Simulation summary

Task: estimate the PBE+U result for ZrNbF6 (Fm-3m).
Answer: atomic volume 18 Å3/atom

Q: What does GFN1-xTB (tight binding) give for the tantalum tungsten sulfide TaW3S8 (No. 44)?
A: The atomic volume is 17 Å3/atom.

Task: estimate the PBE+D3(BJ) result for the indium scandium oxide InScO3 (No. 156).
Answer: atomic volume 13 Å3/atom

Task: estimate the PBEsol result for intermetallic IrAgCd4Ga2 (No. 160).
Answer: atomic volume 19 Å3/atom

Task: estimate the PBE result for Ge5Sn (Imm2).
Answer: atomic volume 26 Å3/atom

Task: estimate the PBEsol result for the copper manganese antimonide CuMnSb (No. 119) (uniaxial strain ∥ [110]: +1%).
Answer: atomic volume 18 Å3/atom

Task: estimate the PBEsol result for hawleyite (cadmium(II) sulfide).
Answer: atomic volume 25 Å3/atom
Measurements on it find a volume of 24.81 Å³/atom (diffraction).

Task: estimate the PBE result for CdSnO3 (Cm) (+2% biaxial strain in the (100) plane).
Answer: atomic volume 14 Å3/atom

Task: estimate the MS2 result for intermetallic Ti2TaCu3 (No. 156) (under 15 GPa pressure).
Answer: atomic volume 13 Å3/atom

Task: estimate the PBEsol result for the chromium germanide Cr3Ge (No. 223).
Answer: atomic volume 12 Å3/atom

Task: estimate the LDA result for KNaH4N2 (Pm).
Answer: atomic volume 11 Å3/atom

Q: What does PBEsol give for the sodium platinum hydride Na2PtH6 (No. 225) ((001) biaxial strain, ε = +2%)?
A: The atomic volume is 11 Å3/atom.

Task: estimate the PET-OMat-S (machine-learned potential) result for wurtzite cadmium telluride (No. 186) ((0001) biaxial strain, ε = +3%).
Answer: atomic volume 38 Å3/atom
In the lab, unstrained CdTe (F-43m) shows a volume of 34.01 Å³/atom (diffraction).

Task: estimate the PBE result for Mg4SnSiO8 (No. 216) ((001) biaxial strain, ε = +1.5%).
Answer: atomic volume 11 Å3/atom

Task: estimate the MACE-MPA-0 (machine-learned potential) result for the magnesium cadmium sulfide MgCdS2 (No. 160) ((10-10) biaxial strain, ε = +1.5%).
Answer: atomic volume 25 Å3/atom

Task: estimate the PET-OMat-S+D3(BJ) (machine-learned potential) result for Sn3Ge3N8 (No. 6) ((001) biaxial strain, ε = -2%).
Answer: atomic volume 14 Å3/atom

Task: estimate the PBE result for the tungsten molybdenum nitride W4MoN5 (No. 187).
Answer: atomic volume 10 Å3/atom

Q: What does MACE-MPA-0+D3(BJ) (machine-learned potential) give for the barium calcium titanium oxide BaCaTi2O6 (No. 25)?
A: The atomic volume is 12 Å3/atom.

Q: What does PBE give for Sc2PbSi (Pmn21)?
A: The atomic volume is 22 Å3/atom.

Task: estimate the r2SCAN result for the strontium aluminum titanium oxide SrAl2TiO6 (No. 121).
Answer: atomic volume 10 Å3/atom

Task: estimate the PBEsol result for FeTaO4 (iron(III) tantalate) (No. 35) (remark: not the ground state).
Answer: atomic volume 11 Å3/atom

Q: What does PBE give for the chromium iron arsenide CrFeAs2 (No. 164) ((0001) biaxial strain, ε = +1%)?
A: The atomic volume is 15 Å3/atom.

Q: What does PBE give for anatase (titania)?
A: The atomic volume is 12 Å3/atom.
Experimentally, it has a volume of 12.01 Å³/atom (diffraction).

Q: What does LDA give for In2PbGeO4 (No. 164) (under 4 GPa pressure)?
A: The atomic volume is 15 Å3/atom.

Q: What does MACE-MPA-0 (machine-learned potential) give for the ruthenium titanium oxide RuTiO4 (No. 65)?
A: The atomic volume is 11 Å3/atom.

Task: estimate the MACE-MPA-0 (machine-learned potential) result for Pb8S7Se (No. 10).
Answer: atomic volume 28 Å3/atom

Q: What does SevenNet-0 (machine-learned potential) give for cubic lead titanium oxide?
A: The atomic volume is 13 Å3/atom.
Measurements on PbTiO3 (P4mm) find a volume of 12.62 Å³/atom (298 K, diffraction).

Q: What does r2SCAN give for the lead titanium nitride PbTiN2 (No. 129) ((100) biaxial strain, ε = -2.4%)?
A: The atomic volume is 14 Å3/atom.

Task: estimate the PET-OMAD-S (machine-learned potential) result for B2 PdAl (No. 221) (under 10 GPa pressure).
Answer: atomic volume 13 Å3/atom

Task: estimate the MS2 result for Cs2SiF6 (Fm-3m).
Answer: atomic volume 20 Å3/atom
Experimentally, it has a volume of 19.52 Å³/atom (diffraction).

Q: What does PBE give for rock-salt CaS (Fm-3m) (+2% uniaxial strain along [001])?
A: The atomic volume is 24 Å3/atom.
Measurements on unstrained CaS (Fm-3m) find a volume of 23.03 Å³/atom (diffraction).

Q: What does MACE-MPA-0 (machine-learned potential) give for CsRbAgAuCl6 (F-43m)?
A: The atomic volume is 28 Å3/atom.